Simulation summary

[GGA-PBE] (10-10) C3HfTi2 surface (space group P-3m1), 8.2 Å thick: nearest-neighbor distance averaged over all atoms = 2.083 Å, distance between the top and bottom atomic planes of the slab = 6.961 Å, minimum atomic pair distance r_min = 1.990 Å
[rSCAN] AlLiS2 (space group R3m), magnesium dopant on an aluminum site (Mg_Al), sublattice concentration 1/7 (remark: doubtful: the moment doesn't fit the electron count, so bands are partly filled on this k-mesh): total magnetic moment per cell = 0.747 μB, largest on-site spin moment = 0.145 μB
[r2SCAN meta-GGA] InGaN2 (space group Cm), neutral N vacancy (site 6 of 6), 36-atom cell, from the pure elements: E_form = 2.40 eV
[PW91] (110) HfN2Ti surface (space group P4/mmm), 10.9 Å thick: density of states within about 0.2 eV of the Fermi energy = 0.399 states/eV per atom
[HSE06 hybrid DFT] ScAlGa2N4 (space group R3m), neutral Ga vacancy (site 2 of 2), under +0.8% of biaxial strain in the (0001) plane, 32-atom cell (remark: doubtful): total magnetic moment per cell = 2.997 μB
[AM05] C3Ta2Zr (space group P-3m1): density of states within about 0.4 eV of the Fermi energy = 0.281 states/eV per atom
[PBE0@PBE] Ba2HfO6Zr (space group P4/mmm), nitrogen dopant on an oxygen site (N_O) (next to 2 Hf), sublattice concentration 1/18: computed HOMO-LUMO gap = 2.645 eV, total magnetic moment per cell = 1 μB, largest on-site spin moment = 0.253 μB
[GGA-PBE] MgO6Sr2W (space group I4/m): computed bandgap energy = 2.98 eV [measured: optical gap = 3.6 eV (at room temperature, from the onset of optical absorption)]